Ga₃AlO₆ [R-3] by GW (G0W0 from r2SCAN) → calculated bandgap 6.09 eV; vs expt.: Al0.5Ga1.5O3 (alloy, monoclinic beta, C2/m): band gap 5.15 eV (film, XPS energy loss onset)
Sr₂NiSi₃ [Fmmm] by r²SCAN → nearest-neighbour Ni–Si distance 2.26 Å, nearest-neighbour Sr–Si distance 3.28 Å
Fe₂Pt₃Cu₂ [Cmmm] by r²SCAN → bare intraband plasma frequency ħω_p 5.28 eV, minimum principal-axis bare plasma energy ħω_p,min 4.45 eV, lowest plasmon energy 22.55 eV, −ε′/ε″ (633 nm) 0.23, percentage of solar radiation absorbed by an opaque slab 35 %, visible light transmission (VLT) through a 10 nm film 19 %
Rh₂AuIn [P4/mmm] by r²SCAN → local magnetic moment on Rh 0.34 μB, local magnetic moment on Au 0.07 μB